- high-pressure orthorhombic iron tetraphosphide: hybrid DFT (HSE06) calculated band gap 1.85 eV [measured: FeP4 (monoclinic, P21/c): band gap = 0.32 eV (300 K, thermal gap, twice the resistivity activation energy, resistivity vs temperature)]
- AgLaO₆Ti₂ (P2/c): r2SCANh calculated band gap 2.56 eV
- SSe₃Sn₄ (Pm): hybrid DFT (HSE06) calculated band gap 0.99 eV [measured: SSe3Sn4 (alloy, Pnma): band gap = 0.94 eV (300 K)]
- La₃N₁₁Si₂Ti₄ (P4bm): revTPSS calculated band gap 1.93 eV
- AgGdO₆Ti₂ (Cmc2₁): hybrid DFT (HSE06) calculated band gap 3.73 eV
- Li3ScTiV3Co5Ge5 (Imm2): hybrid DFT (HSE06) calculated band gap 1.06 eV
- TlNbI3Br2Cl (P1): G0W0 with spin-orbit coupling calculated band gap 1.64 eV
- Sr₃SiO₅ (tristrontium silicate) (P4/ncc): r2SCAN0 calculated band gap 6.81 eV
- Ag₃BrRu₄Te₉ (P2₁): r2SCAN+rVV10 calculated band gap 0.00 eV
- ZrPtPb (F-43m): hybrid DFT (HSE06) calculated band gap 1.10 eV
- B₂HfO₆Pb (R3̄): DFT (r2SCAN) calculated band gap 4.72 eV
- B₂Li₄Si (P6̄m2): DFT (r2SCAN) calculated band gap 0.00 eV